{"compound": "Cd3 Se3 Te1 Zn1", "space_group": "Cm, no. 8", "method": "r2SCAN meta-GGA", "volume [Å³/atom]": 28.7}
{"compound": "Ag3 Sn1", "space_group": "P6_3/mmc, no. 194", "method": "r²SCAN-L", "volume [Å³/atom]": 19.3, "observed": "Ag3 Sn1 (Pmmn): volume = 18.49 Å³/atom (diffraction)"}
{"compound": "Ca1 Ni1 Sb2", "space_group": "P4/nmm, no. 129", "method": "r2SCAN meta-GGA", "volume [Å³/atom]": 23.4}
{"compound": "Hf1 S1 Se1", "space_group": "Cm, no. 8", "method": "vdW-DF3-opt2", "volume [Å³/atom]": 23.5}
{"compound": "Pd1 Ta5", "space_group": "Cmmm, no. 65", "method": "EAM (force field)", "volume [Å³/atom]": 17.9}
{"compound": "Hf5Fe4Cu", "space_group": "P4/mmm", "method": "r2SCAN meta-GGA", "volume [Å³/atom]": 15.5}
{"compound": "Ti3WNi2", "space_group": "P4/mmm", "method": "EAM (force field)", "remark": "doubtful: it relaxed to a cell whose proportions differ from the given one's by over 8%", "volume [Å³/atom]": 15.1}
{"compound": "Al1 As2 Ga3 Sb2", "space_group": "Amm2, no. 38", "method": "MACE-MPA-0 (machine-learned potential)", "volume [Å³/atom]": 26.6}
{"compound": "chalcopyrite MgSiP2", "method": "DFT-LDA", "volume [Å³/atom]": 20.3, "observed": "volume = 20.65 Å³/atom (diffraction)"}
{"compound": "Ca2 Fe3 La1 O9", "space_group": "P-3m1, no. 164", "method": "BEEF-vdW", "volume [Å³/atom]": 11.2}
{"compound": "Bi1 Sb1 Sc3 Te1", "space_group": "C2, no. 5", "method": "MACE-MPA-0 (machine-learned potential)", "volume [Å³/atom]": 26.2}
{"compound": "Al2 Au3 Fe1", "space_group": "P4/mmm, no. 123", "method": "DFT (PBEsol)", "volume [Å³/atom]": 15.3}